Calculated properties

When intermetallic Li3CeBi2 (#164) ((10-10) biaxial strain, ε = -0.75%) is calculated with PET-OMat-S (machine-learned potential), the volume is 24 Å³ per atom. As measured, unstrained Li3CeBi2 (P-3m1) has a volume of 23.63 Å³/atom (200 K, diffraction). We ran r²SCAN on MgZn2S2Se (I-4m2) (+1.5% shear strain between [110] and [001]) and found that its mean distance to the nearest neighbour is 2.384 Å, its shortest distance from Zn to its first shell of neighbours is 2.359 Å and its longest distance from Zn to its first shell of neighbours is 2.441 Å.